First-principles data

| formula | space group | system | functional | remark | result | experimental value |
|---|---|---|---|---|---|---|
| GeSi11 | P3m1 | - | DFT-PBEsol | doubtful: the gap is so narrow that the bands may be inverted | hole mass (harmonic mean over directions) 0.240 m_e | - |
| GeSi3O8 | C2, No. 5 | - | SevenNet-l3i5+D3(BJ) (machine-learned potential) | - | formation energy -2.51 eV per atom | - |
| SnGeBi4S8 | C2/m, No. 12 | - | GLLB-SC | - | mean electron effective mass 0.26 electron masses | - |
| Ca4Te3Se | Pm-3m | - | DFT-PBEsol | - | hole mass (harmonic mean over directions) 0.309 m_e; shear modulus (Hill average) 26.99 GPa; Young's modulus (Hill average) 66.86 GPa; elastic constant C11 98.39 GPa; elastic constant C12 14.75 GPa | - |
| Ti2HfCN2 | Imm2 | -1% uniaxial strain along [100] | DFT-PBEsol | - | density of states within about 0.2 eV of the Fermi level 0.357 states/eV per atom; energy relative to the unstrained cell 1.530 meV/atom; uniaxial stress, positive in tension -4.670 GPa | - |
| PtZrSSe3 | Pm, No. 6 | - | rev-vdW-DF2 | - | mean distance from the Zr site to its 6 nearest neighbours 2.664 Å | - |
| α-gallium phosphate | P3121, No. 152 | (0001) biaxial strain, ε∥ = +2.4%, ε⊥ = 0 | DFT-PBE | - | mean electron effective mass 0.52 electron masses | - |
| HfTiSi2 | Pmc21 | +2% biaxial strain in the (001) plane | DFT-PBE | - | volume 16.5 Å³ per atom | - |
| Pb3Zr3In2N2 | P-4m2 | - | DFT (LDA) | doubtful | density of states within about 0.2 eV of the Fermi level 0.383 states/eV per atom | - |
| SnZr2Pb3O9 | Pm, No. 6 | - | rSCAN | - | volume 14.4 Å³ per atom | - |
| AlIn2ScO6 | R3, No. 146 | [1-100] axis strained uniaxially by +2% | DFT-PBEsol | doubtful: the differences between the cells may be largely numerical noise or rounding | hole mass (harmonic mean over directions) 2.762 m_e | - |
| Mo2WZrN4 | P-3m1, No. 164 | under biaxial strain of -1.5% in the (11-20) plane | SCAN | doubtful: the k-mesh, or the interpolation on it, may be too coarse | density of states within about 0.2 eV of the Fermi level 0.371 states/eV per atom | - |
| Al4TeSeO2 | Fmm2 | - | DFT-PBEsol | - | volume 22.4 Å³ per atom | - |
| CSiO4 | F-43m | - | SevenNet-l3i5 (machine-learned potential) | - | longitudinal speed of sound in a polycrystal 11.76 km/s; transverse speed of sound in a polycrystal 5.800 km/s; elastic Debye temperature 814.3 K | - |
| AlScIn4N6 | P3m1, No. 156 | - | PET-MAD-S 1.6 (machine-learned potential) | without LO-TO splitting | highest zone-center phonon frequency 760 cm⁻¹ | - |
| SnAu2Sc2 | P4/mbm, No. 127 | - | PET-OMat-S (machine-learned potential) | - | formation energy -0.77 eV per atom | - |
| Pt (platinum) | - | - | LAK | - | elastic constant C44 35.06 GPa; Poisson's ratio (Hill average) 0.424; longitudinal speed of sound in a polycrystal 3.539 km/s; transverse speed of sound in a polycrystal 1.283 km/s; elastic Debye temperature 172.0 K | C44 = 76 GPa (fcc), Poisson's ratio = 0.39 (298 K), longitudinal speed of sound = 3988 m/s (polycrystal, 293 K), transverse speed of sound = 1730 m/s (293 K), Debye temperature = 229 K (calorimetric, low-temperature limit) |
| PdRb2F6 | Fm-3m, No. 225 | under biaxial strain of -1% in the (001) plane | DFT-PBEsol | - | volume 17.2 Å³ per atom | unstrained PdRb2F6 (Fm-3m): volume = 17.48 Å³/atom (diffraction) |
| Al5AgSe8 | F-43m, No. 216 | under biaxial strain of -4.5% in the (001) plane | HSE06@PBE | - | calculated band gap 1.96 eV | - |
| TiNiAl2 | I4/mmm | +4.5% uniaxial strain along [001] | DFT-PBE | - | lowest optical phonon at the zone centre (negative if imaginary) 137.6 cm⁻¹ | - |
| ScSr2VO6 | P4/mmm | - | DFT-PBE | - | lattice constant a 4.014 Å; lattice constant c 7.915 Å; density 4.780 g/cm³; mean distance to the nearest neighbour 2.098 Å; shortest distance from Sr to its first shell of neighbours 2.777 Å; longest distance from Sr to its first shell of neighbours 2.860 Å | - |
| Ruddlesden–Popper Ti2Sr3O7 | I4/mmm, No. 139 | under biaxial strain of -1% in the (001) plane | AM05 | - | mean electron effective mass 0.57 electron masses | - |
| ZrHf3O8 | P-4m2, No. 115 | under biaxial strain of +2% in the (110) plane | DFT-PBE | - | calculated band gap 4.28 eV | - |
| InScSi2O7 | C2, No. 5 | under biaxial strain of +2% in the (001) plane | DFT-PBEsol | - | longest distance from Sc to its first shell of neighbours 2.202 Å; strain normal to the (001) plane -2.157 % | - |